We ran LDA on CaCu5-type LaCo5 ((0001)-plane biaxial strain: +2%) and found that its D(E) averaged from about 0.2 eV below to about 0.2 eV above EF is 1.819 states/eV per atom, its spin polarization near the Fermi level is -76.18 % and its largest local spin magnetic moment μ_spin is 1.509 μ_B. In the lab, unstrained LaCo5 (P6/mmm) shows an ordered moment of 1.6 μB (for Co, 293 K, time-of-flight neutron powder diffraction). We ran revPBE on B2 BeNi and found that its D(E) averaged from about 0.2 eV below to about 0.2 eV above EF is 0.490 states/eV per atom, its mean Fermi speed is 4.443 10⁵ m/s, its isotropically averaged Drude plasma energy is 6.401 eV and its orientationally averaged ρλ figure of merit is 6.844 10⁻¹⁶ Ω m². When Ag1 Au1 (Pm-3m) is calculated with PBE+SOC, the D(E) averaged from about 0.2 eV below to about 0.2 eV above EF is 0.290 states/eV per atom. When a two-dimensional structure of S6 Sn1 Ti1 V1 (in-plane εxx = εyy = +1%) is calculated with r2SCAN, the D(E) averaged from about 0.2 eV below to about 0.2 eV above EF is 0.243 states/eV per atom, the spin polarization near the Fermi level is 89.32 % and the largest local spin magnetic moment μ_spin is 0.946 μ_B. When B2 Ta1 W1 (R-3m) is calculated with PBEsol, the D(E) averaged from about 0.2 eV below to about 0.2 eV above EF is 0.357 states/eV per atom and the mean Fermi speed is 5.030 10⁵ m/s. We ran WC on Mo2Al (Fm-3m) and found that its D(E) averaged from about 0.2 eV below to about 0.2 eV above EF is 1.228 states/eV per atom and its mean Fermi speed is 3.446 10⁵ m/s. We ran PBE on ordered Ga1.5Al0.5AsBi (Pm) and found that its D(E) averaged from about 0.2 eV below to about 0.2 eV above EF is 0.090 states/eV per atom. When molybdenum borocarbide (I-4m2) ((001)-plane biaxial strain: +2%) is calculated with TPSS, the D(E) averaged from about 0.2 eV below to about 0.2 eV above EF is 0.471 states/eV per atom.